Calculated properties

formula & symmetry & case & method & atomic volume [Å³/atom] & measured \\
\hline
In$_{36}$ReTe$_{17}$Se$_{18}$ & P3m1, #156 & - & r2SCAN+rVV10 & 31.6 & - \\
PrAgGe & P6$_{3}$mc, #186 & - & r2SCAN meta-GGA & 23.2 & - \\
YZrGe & I4/mmm & - & r2SCAN meta-GGA & 23.0 & - \\
SrCuTeF & P4/nmm, #129 & - & r2SCAN+rVV10 & 20.3 & - \\
Zr$_{2}$Ru & Fd$\bar{3}$m, #227 & - & r2SCAN meta-GGA & 19.9 & - \\
rock-salt yttrium nitride & Fm$\bar{3}$m, #225 & - & HSE06 hybrid DFT & 14.6 & volume 14.65 Å³/atom (diffraction) \\
Na$_{8}$SnSb$_{4}$ & Fd$\bar{3}$m, #227 & - & r2SCAN+rVV10 & 30.6 & volume 31.27 Å³/atom (diffraction) \\
ZnSc3Zr5N8 & R3m & no spin & r2SCAN meta-GGA & 12.0 & - \\
Cr$_{4}$Al & I4/mmm, #139 & - & r2SCAN meta-GGA & 13.3 & - \\
ZrTiC & R3m, #160 & - & r2SCAN meta-GGA & 15.2 & - \\
Ni$_{3}$PtGe$_{4}$ & P2$_{1}$/m, #11 & - & r2SCAN meta-GGA & 14.1 & - \\
phi-Mn$_{3}$Al$_{10}$ & - & - & r2SCAN meta-GGA & 14.8 & - \\
Sc$_{2}$FeGa$_{8}$ & P4/mmm, #123 & - & r2SCAN meta-GGA & 16.4 & - \\
Rb2AgTaS4 & Fddd & - & r2SCAN meta-GGA & 30.2 & volume 29.64 Å³/atom (diffraction) \\
Li2Zr4O9 & P-3c1 & - & HSE06 hybrid DFT & 12.1 & - \\
PrPt$_{3}$Cu$_{2}$ & P6/mmm, #191 & - & r2SCAN meta-GGA & 17.2 & - \\
cadmium titanate & Pna2$_{1}$, #33 & - & r2SCAN+rVV10 & 10.9 & volume 11.03 Å³/atom (diffraction) \\
carbon diselenide & Cmce, #64 & NSP calculation & r2SCAN+rVV10 & 28.3 & - \\
CuMnInSe3 & Cm & - & r2SCAN+rVV10 & 24.4 & - \\
DyCuPb & P6$_{3}$mc, #186 & - & DFT (PBEsol) & 21.6 & - \\
NbSb2 & C2/m & - & HSE06 hybrid DFT & 22.4 & volume 22.35 Å³/atom (diffraction) \\
CsZnScSe$_{3}$ & Cmcm, #63 & - & r2SCAN+rVV10 & 27.6 & - \\
ScZr$_{3}$BN$_{3}$ & Pm$\bar{3}$m, #221 & - & r2SCAN meta-GGA & 12.5 & - \\
Na$_{3}$AlP$_{2}$ & Ibam, #72 & - & HSE06 hybrid DFT & 22.4 & volume 22.63 Å³/atom (diffraction) \\